Simulation summary

## AlV2O4 [I41/amd]
r²SCAN+U results
largest atomic magnetic moment: 1.83 μB
magnetic polarization J: 0.00 T
absolute spin polarisation at the Fermi level: 0.0 %

## RbTl4Br5 [No. 123]
rev-vdW-DF2 results
theoretical energy gap: 1.95 eV

## Zr6N7 [No. 146]
r2SCAN meta-GGA results
magnetic moment per atom: 0.00 μB per atom

## CePt4B [No. 191]
DFT (PBE) results
magnetic moment per atom: 0.01 μB per atom

## Zr4Os3 [I4/mmm], no spin
r2SCAN meta-GGA results
theoretical energy gap: 0.00 eV

## CdS [P63/mmc]
DFT (PBE) results
heat of formation: -0.48 eV atom⁻¹
expt.: CdS (P63mc): formation enthalpy -161.9 kJ/mol (single crystal, 298 K)

## Ra2CoMoO6 [No. 225]
PBEsol+DMFT at 600 K, paramagnetic results
largest DMFT instantaneous on-site magnetic moment (z component): 2.90 μB
max. long-lived local moment mz (DMFT, PM phase): 2.9 μB
Eg (DMFT, paramagnetic): 1.9 eV

## CaFe2P2 [No. 139]
r2SCAN meta-GGA results
volume per atom: 16.0 A^3/atom
expt.: volume 14.84 Å³/atom (diffraction)